Calculated properties

Compound, Symmetry, Functional, Result, experiment
Re2Al, I4/mmm, r2SCAN+D4, a-axis length 2.979 angstrom; lattice constant c 9.537 angstrom, "a = 2.98, c = 9.58 Å (powder)"
ZrNiSn half-Heusler, -, GGA-PBEsol, a-axis length 6.069 angstrom, "a = 6.11 Å (half-Heusler, MgAgAs type)"
La4FeSb2Se10, No. 57, r2SCANh, a-axis length 15.681 angstrom; unit-cell parameter b 7.983 angstrom; lattice constant c 13.983 angstrom, "a = 15.596, b = 7.869, c = 13.96 Å (293 K, diffraction, on the paper's own axes)"
α-MoSi2, No. 139, vdW-DF3-opt2, a-axis length 3.211 angstrom; lattice constant c 7.860 angstrom, "a = 3.19, c = 7.83 Å (C11b)"
CeCo3B2, No. 191, revPBE+D3, a-axis length 4.976 angstrom; lattice constant c 2.975 angstrom, a = 5.057 Å (298 K)
NiCr2O4, No. 227, optB86b-vdW, a-axis length 8.256 angstrom, "a = 8.328 Å (spinel, quenched from 1300 C)"
PdPb2, No. 140, r2SCANh, a-axis length 6.849 angstrom; lattice constant c 5.989 angstrom, "a = 6.835, c = 5.821 Å (Fe2B type)"
CsCdInTe3, C2/c, r2SCAN+D4, a-axis length 12.653 angstrom; unit-cell parameter b 12.653 angstrom; lattice constant c 24.606 angstrom; unit cell parameter beta 97.39 degrees, -
Pb2VO2(SeO3)2Cl, P21, HSEsol, a-axis length 8.332 angstrom; unit-cell parameter b 5.242 angstrom; lattice constant c 10.697 angstrom; unit cell parameter beta 112.27 degrees, "a = 8.333, b = 5.317, c = 10.71 Å (single crystal, 293 K, single-crystal X-ray diffraction, on the paper's own axes)"
Cs2AgInCl6 double perovskite, Fm-3m, r²SCAN, a-axis length 10.528 angstrom, "a = 10.481 Å (cubic double perovskite (elpasolite), powder XRD)"
half-Heusler HfPtSn, -, r2SCAN+D3, a-axis length 6.319 angstrom, a = 6.31 Å (diffraction)
CaB6, No. 221, r2SCANh, a-axis length 4.134 angstrom, "a = 4.152 Å (CaB6 type, 300 K, X-ray diffraction)"
Bi4Ge3O12, I-43d, rev-vdW-DF2, a-axis length 10.557 angstrom, a = 10.527 Å (eulytite type)
LiSrAlF6, No. 163, B3LYP, a-axis length 5.121 angstrom; lattice constant c 10.350 angstrom, "a = 5.084, c = 10.21 Å (LiCaAlF6 type)"
inverse spinel NiFe2O4, Imma, PBE+U, a-axis length 5.997 angstrom; unit-cell parameter b 5.975 angstrom; lattice constant c 8.438 angstrom, -
Pd2HfGa, Fm-3m, LDA, a-axis length 6.284 angstrom, -